First-principles data

Formula  Space group  Case  Theory  Remark  Result  lab value
Hg2InAlF4  P1  -  mTASK  -  calculated smallest valence-to-conduction band gap at the same k-point 1.734 eV  -
Rb₂NaIrF₆  Fm3̄m  -  r²SCAN  -  directionally averaged lattice thermal conductivity κL at 300 K 1.413 W/mK; Tr(κL)/3 at 300 K with zero isotopic mass variance 1.414 W/mK  -
Cd4ZnS5  I-4m2  -  DFT-LDA  -  harmonic mean of the directional hole effective masses 0.279 m₀  -
Sn2Si3C4Ge  R3m  at 6 GPa  HSEsol  -  mean atomic volume 13.6 Å3/atom  -
Ba₆InGaO₁₀  I4̄2m  (001) biaxial strain, ε = +3%  GGA-PBEsol  -  minimum optical phonon frequency ω_min at the Γ point (imaginary modes negative) -79.13 cm^-1  -
ZrTiC2  P-3m1  on the lattice of ZrTiN2  HSE  -  mean density of states in a window of roughly ±0.2 eV centred on EF 0.120 states/eV per atom  -
NbRu₇  Fmm2  -  GFN1-xTB (tight binding)  -  minimum optical phonon frequency ω_min at the Γ point (imaginary modes negative) 94.39 cm^-1  -
ZrHgSe₂  R3m  -  r²SCAN  -  harmonic mean of the directional hole effective masses 1.033 m₀  -
β-Sn  I4₁/amd  uniaxial ε_[100] = -3.6%, ε⊥ = 0  r²SCAN  -  mean density of states in a window of roughly ±0.2 eV centred on EF 0.418 states/eV per atom; average vF 13.55 10⁵ m/s; ħω_p (directional average) 9.184 eV; ⟨ρλ⟩ (orientational average) 8.644 10⁻¹⁶ Ω m²; uniaxial normal stress (compression negative) -2.854 GPa  -
In3Al3N5Sb  Cm  -  GGA-PBEsol  -  mean density of states in a window of roughly ±0.4 eV centred on EF 0.118 states/eV per atom  -
TiSSe  Pnma  -  HSE  -  ΔHf -1.27 eV atom⁻¹  -
Cd₃Zn₂Te₅  R3m  uniaxial strain ∥ [112̄0]: +3%  TASK  -  calculated smallest valence-to-conduction band gap at the same k-point 1.844 eV  Zn0.40Cd0.60Te (alloy, F-43m): band gap 1.84 eV (film, 4.5 K, exciton photoluminescence plus binding energy)
In₅Al₃P₈  R3m  -  AM05  doubtful: it includes the strain energy of another functional's geometry  ΔHf -0.30 eV atom⁻¹  -
CrAlS3  Cmc21  -  PBEsol+SOC  -  largest atomic spin magnetic moment 2.881 μ_B; maximum magnitude of the site-projected orbital moment 0.020 μ_B  -
AuAlS₂  I4̄2d  -  GGA-PBEsol  -  ΔHf -0.61 eV atom⁻¹  -
NaIrF₆  R3̄  uniaxial ε_[11̄00] = +3%, ε⊥ = 0  GGA-PBEsol  doubtful: it relaxed to a cell whose proportions differ from the given one's by over 8%; without LO-TO splitting  top zone-centre optical mode 660 cm^-1  -
La2Rh4NiPdB2  I4/mmm  +3% uniaxial strain along [001]  r²SCAN  -  calculated E_gap 0.00 eV  -
Sc₂Te₃  P3̄m1  -  r2SCAN+D3(BJ)  -  mean atomic volume 30.5 Å3/atom  Sc2Te3 (Fddd): volume 29.41 Å³/atom (298 K, diffraction)
RbBrF6  R-3m  on the lattice of KBrF6  rMS-RPBEl  -  calculated E_gap 4.06 eV  -
Li2SnF6  P-31m  -  r2SCAN+rVV10  -  mean atomic volume 10.4 Å3/atom  -
Ag₃AuTe₂  R32  -  HSE  -  calculated E_gap 1.70 eV  Ag3AuTe2 (cubic petzite, I4132): band gap 0.58 eV (powder, 300 K, UV-Vis-NIR diffuse reflectance)
Mo₃Nb₃Pt₂  R32  -  GGA-PBEsol  -  ΔHf -0.29 eV atom⁻¹  -
TiAu₂  I4/mmm  uniaxial strain ∥ [100]: +2.4%  GGA-PBEsol  -  mean atomic volume 16.4 Å3/atom  unstrained TiAu2 (I4/mmm): volume 16.74 Å³/atom (diffraction)
Hf₂WPd  P4/mmm  -  PET-OMat-S (machine-learned potential)  -  mean atomic volume 18.4 Å3/atom  -
SnGeO2  P4mm  -4.5% biaxial strain in the (001) plane, other dimensions held  HSE12  -  calculated E_gap 0.71 eV  -
MgBeSn2P2As2  P1  +3% biaxial strain in the (001) plane  HSE  -  calculated E_gap 1.31 eV  -
KAgTl₂O₂  Cm  -  DD-RSH-CAM  -  calculated E_gap 1.35 eV  -
YMg₅  P6/mmm  -  GGA-PBEsol  -  c-axis resistivity–mean free path product 11.75 10⁻¹⁶ Ω m²  -
Na₂SnZrTe₄  P2/m  -  r²SCAN  -  ΔHf -0.92 eV atom⁻¹  -
NaCaInF₆  P3  -  GGA-PBEsol  -  compression modulus 90 GPa  -
Ga₂SiSe  I4̄2d  (100)-plane biaxial strain: +1%, cell clamped out of plane  r²SCAN  without LO-TO splitting  top zone-centre optical mode 404 cm^-1  -
T′-La₂CuO₄  -  -  r²SCAN  -  mean atomic volume 14.4 Å3/atom  La2CuO4 (Cmce): volume 13.58 Å³/atom (diffraction)